Calculated properties

Task: estimate the PBE+U result for triclinic BaScV$_{2}$O$_{6}$ (P$\bar{1}$).
Answer: energy of formation -2.97 eV/atom

Task: estimate the r2SCAN result for cubic Pb$_{2}$ZrHfO$_{6}$ (Fm$\bar{3}$m).
Answer: energy of formation -2.69 eV/atom

Task: estimate the PBE result for tetragonal NaLaPb$_{2}$O$_{6}$ (I$\bar{4}$2m).
Answer: energy of formation -1.56 eV/atom

Task: estimate the PBE result for spinel Sc$_{2}$ZnSe$_{4}$.
Answer: energy of formation -1.41 eV/atom

Task: estimate the r2SCAN result for Bi2RuTiO6 (Pmm2) (remark: doubtful: it includes the strain energy of another functional's geometry).
Answer: energy of formation -1.63 eV/atom

Task: estimate the MACE-MPA-0 (machine-learned potential) result for Au2Cu2InAg (I4mm).
Answer: energy of formation -0.02 eV/atom

Task: estimate the PBE+D3(BJ) result for hexagonal BiSbS$_{4}$ (P$\bar{6}$m2) (remark: doubtful: it includes the strain energy of another functional's geometry).
Answer: energy of formation -0.01 eV/atom

Q: What does PBEsol give for monoclinic SbP$_{5}$As$_{6}$ (Cm) (remark: doubtful: it includes the strain energy of another functional's geometry)?
A: The energy of formation is 0.08 eV/atom.

Experimentally, MnCo2Ge (Fm-3m) has a formation enthalpy of -126.4 kJ/mol (powder, 298 K, high-temperature direct synthesis calorimetry).
Q: What does PBEsol give for full-Heusler MnCo$_{2}$Ge?
A: The energy of formation is -0.28 eV/atom.

Experimentally, InTe (I4/mcm) has a formation enthalpy of -17.2 kcal/mol, or -0.373 eV/atom (298 K).
Q: What does PBE+D3(BJ) give for hexagonal InTe (P$\bar{6}$m2)?
A: The energy of formation is -0.27 eV/atom.

Q: What does MACE-MPA-0 (machine-learned potential) give for hexagonal Bi$_{2}$ScAlO$_{6}$ (P$\bar{6}$m2)?
A: The energy of formation is -2.28 eV/atom.

Task: estimate the PBE result for CuAgI2 (P-4m2) (remark: doubtful: it includes the strain energy of another functional's geometry).
Answer: energy of formation -0.27 eV/atom